Benchmark for Tl3PS4 (Pnma)

Band gap
- calculated, PBE: 2.30 eV
- calculated, r²SCAN: 2.43 eV
- calculated, LDA: 1.54 eV
- calculated, CAM-B3LYP, on the r2SCAN+rVV10 structure: 5.24 eV
- calculated, rev-vdW-DF2: 1.90 eV
- calculated, r2SCANh: 2.98 eV
- calculated, PBEsol: 1.79 eV
- calculated, PBEsol-1/2, on the r2SCAN+rVV10 structure: 2.96 eV
- calculated, HSE06: 2.63 eV
- calculated, r2SCAN, corrected for spin-orbit coupling: 2.27 eV
- calculated, optB88-vdW: 1.96 eV
- calculated, OFR2: 2.03 eV
- calculated, HSE06, corrected for spin-orbit coupling: 2.79 eV
- calculated, HSE06, on the r2SCAN+rVV10 structure: 2.63 eV
- measured: 2.2 eV (from P K emission and absorption edges, error 0.3 eV, X-ray emission and absorption)
- measured: 2.0 eV (from S K emission and absorption edges, error 0.2 eV, X-ray emission and absorption)

Density
- calculated, r2SCAN+rVV10: 6.06 g/cm³
- measured: 6.04 g/cm³ (K3PS4 type, X-ray density, X-ray diffraction)

Volume
- calculated, r2SCAN0: 27.89 Å³/atom
- calculated, PBE: 29.46 Å³/atom
- calculated, HSE06: 28.99 Å³/atom
- calculated, LDA: 24.43 Å³/atom
- calculated, BEEF-vdW: 30.68 Å³/atom
- calculated, r²SCAN: 27.74 Å³/atom
- calculated, PBEsol: 25.98 Å³/atom
- calculated, vdW-DF2: 30.95 Å³/atom
- calculated, OFR2: 26.49 Å³/atom
- calculated, MS2: 27.2 Å³/atom
- calculated, optB86b-vdW: 26.73 Å³/atom
- calculated, PBE0: 28.86 Å³/atom
- calculated, rVV10: 27.5 Å³/atom
- calculated, optB88-vdW: 27.45 Å³/atom
- measured: 26.53 Å³/atom (diffraction)